Formula & Space group & System & Functional & Result & experiment \\
\hline
WMoS2Se2 & P-6m2 & +3% biaxial strain in the (0001) plane & PET-OMAD-S+D3(BJ) (machine-learned potential) & cell volume per atom 18.3 Å3/atom & - \\
W2Mo5N7 & P-6m2 & +3% biaxial strain in the (0001) plane & DFT (PBEsol) & cell volume per atom 10.4 Å3/atom & - \\
A15 Ta$_3$Au & - & - & optB88-vdW & density of states within about 0.2 eV of the Fermi energy 1.379 states/eV per atom & - \\
Pt$_2$PdNiSi$_4$ & Pm, no. 6 & +2% biaxial strain in the (100) plane & DFT (PBEsol) & cell volume per atom 14.4 Å3/atom & - \\
NbRu2Al & P4/mmm & - & PET-OMAD-S (machine-learned potential) & cell volume per atom 14.4 Å3/atom & NbRu2Al (Fm-3m): volume 14.43 Å³/atom (diffraction) \\
CoAg & Cmmm, no. 65 & - & SevenNet-l3i5 (machine-learned potential) & bulk modulus B$_0$ 140 GPa & - \\
MgZnO$_2$ & R3m, no. 160 & +3% biaxial strain in the (0001) plane, other dimensions held & DFT (PBE) & lowest zone-centre optic mode frequency (negative when imaginary) 127.0 cm^-1; relative permittivity ε$_r$ (electronic contribution, averaged over directions) 3.967 & - \\
Ta$_3$Nb$_5$N$_8$ & Imm2, no. 44 & +2.4% uniaxial strain along [001], other dimensions held & PET-OMAD-S (machine-learned potential) & strain energy per atom 9.066 meV atom⁻¹; uniaxial stress (tension positive) 11.35 GPa & - \\